Computed values

| Formula | Space group | System | Method | Remark | Result | measured |
|---|---|---|---|---|---|---|
| rhombohedral PbSi4C5 | R3m, no. 160 | - | PW91 | - | hole mass (harmonic mean over directions) 0.612 m_e | - |
| trigonal ordered Si0.5Sn0.5 | P3m1, no. 156 | - | HSE06@PBE | - | calculated band gap 0.71 eV | - |
| Sc2InGaO6 | R3 | R3 order with 62% unlike pairs | MACE-MPA-0 (machine-learned potential) | - | energy of formation -2.73 eV/atom | - |
| cubic Zn2Ge | Fd-3m, no. 227 | - | GGA-PBEsol | - | volume 16.2 Å³/atom | - |
| cuprite-type Ag2O | - | - | CHGNet 0.3.0 (machine-learned potential) | - | elastic constant C11 51.92 GPa; elastic constant C12 53.39 GPa; elastic constant C44 -3.39 GPa | - |
| orthorhombic ZrO2 | Pca2_1, no. 29 | (001) plane strained biaxially by -0.5% | CHGNet 0.3.0 (machine-learned potential) | - | energy relative to the unstrained cell 0.532 meV/atom; mean in-plane stress, positive in tension -1.470 GPa | - |
| trigonal Se | P3_221, no. 154 | (11-20) plane strained biaxially by +2% | PBE+D3(BJ) | - | strain normal to the (11-20) plane -1.839 % | - |
| cubic BaZrO3 | Pm-3m | -0.5% uniaxial strain along [111] | GGA-PBE | without LO-TO splitting | top optical phonon 474 cm-1 | unstrained BaZrO3 (cubic perovskite, Pm-3m): highest zone-centre phonon = 516 cm⁻¹ (single crystal, infrared reflectivity with Kramers-Kronig analysis) |
| orthorhombic Pr2Ni7P4 | Pmn2_1, no. 31 | - | GGA-PBE | - | lattice constant a 3.768 Å; lattice constant b 9.259 Å; lattice constant c 10.48 Å | a = 3.773, b = 9.239, c = 10.434 Å (diffraction, on the paper's own axes) |
| trigonal Mg2ZnO3 | P-3m1, no. 164 | (0001) plane strained biaxially by +2% | GW (G₀W₀@PBEsol) | - | calculated smallest direct gap 5.078 eV | - |
| WMoSe4 | Pmmn | -4.5% uniaxial strain along [001], other dimensions held | PBE+D3(BJ) | - | lowest optical phonon at the zone centre (negative if imaginary) 30.27 cm⁻¹ | - |
| NaCl-type SnSb | - | - | GGA-PBEsol | - | Poisson's ratio (Hill average) 0.295; longitudinal speed of sound in a polycrystal 3.688 km/s; transverse speed of sound in a polycrystal 1.987 km/s; elastic Debye temperature 216.8 K | SnSb (rhombohedral, incommensurately modulated superlattice, R-3m): Debye temperature = 208 K (calorimetric, specific heat) |
| hexagonal TaSe2 | P6_3/mmc, no. 194 | - | PBE+D3(BJ) | - | density of states within about 0.2 eV of the Fermi level 0.775 states/eV per atom; Drude plasma energy (mean over directions) 3.228 eV; Drude plasma energy (in the basal plane) 3.555 eV; Drude plasma energy (along c) 2.449 eV; resistivity times mean free path, ρλ (mean over directions) 15.86 10⁻¹⁶ Ω m²; resistivity times mean free path, ρλ (in the basal plane) 12.40 10⁻¹⁶ Ω m² | plasma energy = 0.746 eV (along c, from the spectral weight below 2,000 cm⁻¹, by infrared reflectivity, on a single crystal), plasma energy = 0.746 eV (single crystal, along c, polarised reflectivity) |
| tetragonal Zr2SnTiO8 | I-42m, no. 121 | - | MACE-MPA-0 (machine-learned potential) | - | energy of formation -2.92 eV/atom | - |
| CaHfLi2Sn4 | P4/mmm | - | PET-OMAD-S (machine-learned potential) | - | elastic constant C44 31.75 GPa | - |
| monoclinic ordered Hf0.5Ti0.5Si | P2_1/m, no. 11 | uniaxial strain ∥ [010]: +1% | DFT-LDA | - | density of states within about 0.2 eV of the Fermi level 0.261 states/eV per atom; energy relative to the unstrained cell 0.896 meV/atom; uniaxial stress, positive in tension 2.088 GPa | - |